Computed values

LiAlO2 (R3m) by LDA → volume 9.9 Å^3/atom [expt.: LiAlO2 (P41212): volume = 10.52 Å³/atom (diffraction)]
InNiSn (F-43m, cubic), neutral antisite Sn on the In sublattice (SnIn), 24-atom cell by LDA → mean density of states in a window of roughly ±0.4 eV centred on EF 0.362 states/eV per atom
Sr2PtCu3Ge4 (C222, orthorhombic), Al-on-Ge substitution (AlGe) (site 3 of 3), 1 in 12 by r2SCAN → a-axis length 6.070 angstrom, cell length b 6.129 angstrom, unit-cell parameter c 10.15 angstrom, average distance from the dopant site to its 5 nearest neighbors 2.546 angstrom, change in cell volume per atom 0.441 %
Ba4Ru4AsP3 (I4mm) by PET-OMat-S (machine-learned potential) → E_form -0.80 eV atom⁻¹
CaMgO4 (P2_1/c, monoclinic) by PBEsol → mixing enthalpy with respect to Pa-3 MgO2 and Pa-3 CaO2 19.90 meV/atom
BaAg2HfSe4(010) (I222, orthorhombic), 11.4 Å film by PBEsol → calculated E_gap 1.38 eV
Zr5RuCo4 (P4/mmm), (110) surface, 9.0 Å film by r2SCAN → mean density of states in a window of roughly ±0.2 eV centred on EF 0.657 states/eV per atom, spin polarisation in the vicinity of the Fermi level 9.62 %, largest local magnetic moment (spin contribution) 1.466 μB
Ga4AlN2P3 (R3m), (11-20) surface, 3.6 Å film by HSE12s (remark: doubtful: this k-mesh is coarse for a metal) → electron affinity (EA) 3.15 eV
CdZn3S3Se (Cm), (010) surface, 7.8 Å film by r2SCAN → calculated min. direct gap 2.776 eV
Sc4Sb3Te (Cmmm, orthorhombic) by r2SCAN → mean density of states in a window of roughly ±0.4 eV centred on EF 0.342 states/eV per atom
NiRu8 (I4/mmm, tetragonal) by PBEsol → calculated E_gap 0.00 eV
Hf6GaSb2 (P-62m) by MACE-MPA-0 (machine-learned potential) → E_form -0.46 eV atom⁻¹
In5PAsSb3 (Imm2), neutral Sb vacancy (site 1 of 3), 30-atom cell, from the pure elements by PET-MAD-S 1.6 (machine-learned potential) → formation enthalpy 2.29 eV
BeZn4Se3Te2(100) (Imm2, orthorhombic), 4.0 Å film by HSE06 → average nearest-neighbor distance 2.373 angstrom, separation of the film's two opposite outermost atomic planes 2.902 angstrom, smallest interatomic separation 2.118 angstrom
Zr3Zn3N (Fd-3m, cubic), Ga-on-Zn substitution (GaZn) (12-fold site), 1 in 12 by r2SCAN+rVV10 → substitution energy E_sub -0.51 eV
Ge2SiC (Pm, monoclinic), P-on-Si substitution (PSi) (next to 3 C), 1 in 6 by MACE-MPA-0 (machine-learned potential) (remark: doubtful: it relaxed to a cell whose proportions differ from the given one's by over 8%) → substitution energy E_sub 0.85 eV
SnGe10Si (P3m1, trigonal), neutral antisite Ge on the Sn sublattice (GeSn), 48-atom cell by r2SCAN+rVV10 → calculated energy of the lowest unoccupied state relative to the highest occupied state 0.000 eV
Cs3Bi2Br9 (P-3m1), Te substituting for Br (next to 2 Bi), 1 in 18 by r2SCAN → total magnetic moment per cell 1 μB, largest local magnetic moment (spin contribution) 0.461 μB
Cu4TeSe5 (Pmmn, orthorhombic), I-on-Se substitution (ISe) (next to 4 Cu), 1 in 20 by HSE06 (remark: doubtful: it includes the strain energy of another functional's geometry) → substitution energy E_sub -0.09 eV
La6GeSe5(010) (C2/m, monoclinic), 19.3 Å film by HSE06 → E_vac − EF 2.34 eV
La3IrO7 (Cmcm, orthorhombic) by PBEsol (remark: doubtful) → spin polarisation in the vicinity of the Fermi level -36.94 %
Sr4CaO5 (I4/m, tetragonal) by rigid-ion Morse (force field) → bulk modulus K 82 GPa
Ta6WMo5 (Immm), (001) surface, 20.3 Å film by PBEsol → E_vac − EF 4.68 eV
Ga3Al2Sb5(100) (C2, monoclinic), 19.4 Å film by PBEsol → IP 4.86 eV